DFT results

[PET-MAD-S 1.6 (machine-learned potential)] thortveitite-type In2Si2O7, +1% uniaxial strain along [001] (remark: without LO-TO splitting): highest Γ-point phonon frequency = 1119 cm⁻¹; vs lab value: unstrained In2Si2O7 (C2/m): highest zone-centre phonon = 1175 cm⁻¹ (infrared spectroscopy)
[r2SCAN meta-GGA] VCsAs2 (space group Fd-3m, No. 227) (remark: without LO-TO splitting): highest Γ-point phonon frequency = 341 cm⁻¹
[HSE06 hybrid DFT] Al4NPAs2 (space group P-42m, No. 111), -2% biaxial strain in the (001) plane (remark: without LO-TO splitting): highest Γ-point phonon frequency = 532 cm⁻¹
[GGA-PBEsol] Hg3CdSe2Te2 (space group Cmm2, No. 35) (remark: without LO-TO splitting): highest Γ-point phonon frequency = 171 cm⁻¹
[MACE-MPA-0 (machine-learned potential)] Mg2GeO4 (space group I-42m, No. 121) (remark: without LO-TO splitting): highest Γ-point phonon frequency = 706 cm⁻¹; vs lab value: Mg2GeO4 (Fd-3m): highest zone-centre phonon = 777 cm⁻¹ (powder, Raman)
[PET-OMAD-S (machine-learned potential)] rhombohedral BiBaO3, +2.25% shear strain between [1-100] and [0001] (remark: doubtful: the cells may differ in a second way, such as a distortion that only some of them made, so their differences needn't come from the stated change; without LO-TO splitting): highest Γ-point phonon frequency = 489 cm⁻¹; vs lab value: unstrained BiBaO3 (breathing-distorted perovskite, C2/m): highest zone-centre phonon = 565 cm⁻¹ (Raman scattering)
[rev-vdW-DF2] TaSnS3Se (space group P3m1, No. 156) (remark: without LO-TO splitting): highest Γ-point phonon frequency = 340 cm⁻¹
[HSE06 hybrid DFT] L12 Fe3Ge (remark: without LO-TO splitting): highest Γ-point phonon frequency = 296 cm⁻¹
[GGA-PBEsol] ordered Mg0.5Zn0.5O (space group I4_1/amd, No. 141), at 5 GPa (remark: without LO-TO splitting): highest Γ-point phonon frequency = 515 cm⁻¹
[GFN1-xTB (tight binding)] Ti3HfC2N2 (space group P4/mmm, No. 123) (remark: without LO-TO splitting): highest Γ-point phonon frequency = 721 cm⁻¹
[GGA-PBEsol] VWSi2 (space group P4mm, No. 99) (remark: without LO-TO splitting): highest Γ-point phonon frequency = 392 cm⁻¹
[r2SCAN meta-GGA] Ta2Si (space group I4/mcm, No. 140), -3% biaxial strain in the (001) plane (remark: without LO-TO splitting): highest Γ-point phonon frequency = 452 cm⁻¹
[GGA-PBEsol] Ni2Nb (space group P6/mmm, No. 191), on the lattice of MoNi2 (remark: without LO-TO splitting): highest Γ-point phonon frequency = 308 cm⁻¹
[r2SCAN meta-GGA] HgAu2Cl3I (space group P1, No. 1) (remark: without LO-TO splitting): highest Γ-point phonon frequency = 323 cm⁻¹
[r2SCAN+rVV10] 2H-MoTe2 (remark: without LO-TO splitting): highest Γ-point phonon frequency = 293 cm⁻¹; vs lab value: highest zone-centre phonon = 290 cm⁻¹ (micro-Raman)
[GGA-PBEsol] Ga2Al2AsBi3 (space group P3m1, No. 156), on the lattice of Ga2Al2AsSb3 (remark: without LO-TO splitting): highest Γ-point phonon frequency = 325 cm⁻¹
[r2SCAN meta-GGA] NbTaSn2O7 (space group Cm, No. 8) (remark: without LO-TO splitting): highest Γ-point phonon frequency = 837 cm⁻¹
[r2SCAN meta-GGA] AgPd (space group C2/m, No. 12) (remark: without LO-TO splitting): highest Γ-point phonon frequency = 199 cm⁻¹
[r2SCAN meta-GGA] chalcopyrite ZnSnN2 (space group I-42d) (remark: without LO-TO splitting): highest Γ-point phonon frequency = 661 cm⁻¹
[r2SCAN+D3(BJ)] Nb3Te2 (space group I4/mmm, No. 139), +2% biaxial strain in the (001) plane (remark: without LO-TO splitting): highest Γ-point phonon frequency = 269 cm⁻¹
[r2SCAN meta-GGA] VKOBr3Cl (space group P1, No. 1), +1.5% biaxial strain in the (001) plane (remark: without LO-TO splitting): highest Γ-point phonon frequency = 1022 cm⁻¹
[PET-OMAD-S (machine-learned potential)] TlMg3N (space group Pm-3m, No. 221) (remark: without LO-TO splitting): highest Γ-point phonon frequency = 421 cm⁻¹
[GGA-PBEsol] MgCa3PAsI2 (space group Pm, No. 6) (remark: without LO-TO splitting): highest Γ-point phonon frequency = 296 cm⁻¹
[r2SCAN meta-GGA] LaCoSi (space group P4/nmm) (remark: without LO-TO splitting): highest Γ-point phonon frequency = 351 cm⁻¹